Simulation summary

Ta5Mn4Ni [P4/mmm, tetragonal] by r2SCAN meta-GGA -> volume 14.2 Å³ per atom
LaAlTiO5 [C2/c, monoclinic] by B3PW91 -> theoretical band gap 5.53 eV
LiGeBiTe3 [P3m1, trigonal] by GAM (remark: doubtful) -> mean electronic relative permittivity 15.51, long-wavelength refractive index (mean over directions) 3.938
Ba2Li2HfS5 [C2/m] by DFT (PBEsol) -> volume 22.5 Å³ per atom
SrClI [C2/m, monoclinic] by r2SCAN+rVV10 -> hole mass (harmonic mean over directions) 1.601 m_e
ZrTaCSn [P3m1, trigonal] by PET-MAD-S 1.6 (machine-learned potential) -> energy of formation -0.67 eV per atom
In2AlN3 [I4/mmm, tetragonal] by r2SCAN-L -> volume 11.5 Å³ per atom
cubic SRO by HSE06 hybrid DFT -> theoretical band gap 0.00 eV [observed: SrRuO3 (Pnma): band gap 0 eV (a metal, no gap)]